First-principles data

Compound, Space group, System, Method, Remark, Result, measured
tetragonal MgAg₂SiS₄, I4̄2m, pressure: 4 GPa, HSE06, -, calculated Eg (direct) 2.936 eV, -
rhombohedral La₂TeH₄, R3̄m, -, optB86b-vdW+SOC, -, calculated Eg (direct) 2.033 eV, -
triclinic C₆H₄ClNO₂, P1, -, r²SCANh, -, calculated Eg (direct) 4.428 eV, -
tetragonal Cs₅AgCl₄, I4/mmm, -, HSE06, -, calculated Eg (direct) 1.892 eV, -
ScNbO4, C2/m, -, HSE06, -, calculated Eg (direct) 5.320 eV, "ScNbO4 (monoclinic wolframite-type, P2/c): band gap = 4.8 eV (powder, UV-vis diffuse reflectance)"
tetragonal Al₅As₄Sb, I4̄m2, under uniaxial strain of +0.5% in the [001] direction, MS1, -, calculated Eg (direct) 1.639 eV, -
orthorhombic Cd₂ZnSeTe₂, C222, -, PBEsol+D3(BJ), doubtful: the gap is so narrow that the bands may be crossed or inverted, calculated Eg (direct) 0.240 eV, -
monoclinic ScInW₂N₆, Pm, (100) in-plane biaxial strain of -2%, HSEsol, -, calculated Eg (direct) 2.524 eV; strain energy 8.221 meV per atom; half-trace of the in-plane stress tensor (compression negative) -4.742 GPa, -
monoclinic YAgTe₂, C2/m, -, r²SCANh, -, calculated Eg (direct) 1.957 eV, -
RbAcSe2, P63/mmc, on the lattice of RbAcTe2, r2SCAN, -, calculated Eg (direct) 2.747 eV, -
monoclinic Li₂TeIBr₅, Cm, under uniaxial strain of -2% in the [100] direction, r²SCAN+D3(BJ), -, calculated Eg (direct) 2.263 eV, -
monoclinic MgCd₂HgTe₄, Pm, -, HISS, -, calculated Eg (direct) 1.579 eV, -